DFT results

Formula; Theory; Volume per atom [Å³/atom]; lab value
tetragonal AgGaS2; DFT-PBEsol; 21.2; volume = 21.30 Å³/atom (diffraction)